Computed values

formula & symmetry & system & theory & remark & result & lab value \\
\hline
Ge3Bi10Se2Te21 & #143 & near pair & GAM & doubtful: it includes the strain energy of another functional's geometry & E_int of the pair (< 0 for attraction) -0.259 eV & - \\
Sr3Sn2O7 & #63 & silver atom occupying a tin lattice site, 1-in-8 replacement & HSE06 & - & length of lattice vector a 20.38 Å; b 5.812 Å; cell parameter along the c axis 5.724 Å; ⟨dNN⟩ (dopant site, 6-fold coordination) 2.065 Å; change in cell volume per atom -0.067 % & - \\
La3Al4Ge2 & #12 & (010)-oriented surface, film thickness 8.6 Å & v2-sregTM & - & workfunction 3.91 eV & - \\
Ca2Rh3CuSb4 & #21 & - & v2-sregTM & - & density of states within about 0.4 eV of the Fermi energy 0.534 states/eV per atom & - \\
Ti2In2N & R-3m & neutral In-on-Ti antisite, 35-atom cell, from the pure elements & BEEF-vdW & doubtful: it includes the strain energy of another functional's geometry & defect formation enthalpy ΔHf 3.52 eV & - \\
SrCa2Te3 & Immm & (001) surface, 6.8 Å film & r2SCAN+D3(BJ) & - & γ_surf 0.89 J/m^2 & - \\
3R-CuGaO2 & - & gold atom occupying a gallium lattice site, Au doping level: 7.69% & HSE06 & - & theoretical maximum bandgap in the neighbourhood of the Fermi energy 1.759 eV; theoretical energy of the lowest unoccupied state relative to the highest occupied state 1.759 eV; total spin moment ms of the cell 2 μB; maximum local spin moment 0.919 μB & undoped CuGaO2 (R-3m): band gap 2.55 eV (powder, optical absorption) \\
TaNb2O6 & P42/mnm & - & PET-OMat-S (machine-learned potential) & - & V/N 12.3 Å3/atom & - \\